TiCu3 in Pm-3m was studied in r2SCAN meta-GGA, where its atomic volume equals 13 Å^3/atom. Within DFT (PBEsol), monoclinic double perovskite Sr2CrSbO6 in No. 12 (parallel (FM) spin order) is found to have a magnetization M of 0.3 μB/atom. NiRu3Co2 in No. 38 was studied in DFT (PBEsol), where its atomic volume equals 12 Å^3/atom. W2VSnS8 in No. 44 (-0.75% isotropic strain within the (010) plane) was studied in HSE06+D3(BJ), where its strain energy equals 1.431 meV per atom and its mean in-plane stress σ_∥ (positive = tensile) equals -1.672 GPa. Sr2PI in No. 166 was studied in HSE06 hybrid DFT, where its CBM effective mass equals 0.44 m0. Within SevenNet-l3i5 (machine-learned potential), ordered Fe2CoSn0.25Ge0.75 in No. 215 is found to have a longitudinal sound velocity v_l (polycrystalline) of 4.419 km s⁻¹, a transverse acoustic velocity v_T in polycrystalline form of 1.845 km s⁻¹ and a Debye characteristic temperature from elastic data of 269.7 K. face-centered cubic nickel was studied in DFT (PBEsol), where its bulk modulus B_0 equals 227 GPa. As measured, Ni (Fm-3m) has a bulk modulus of 186 GPa. Within GAM, La3CuHfS7 in No. 173 (remark: doubtful) is found to have a CBM effective mass of 6.83 m0.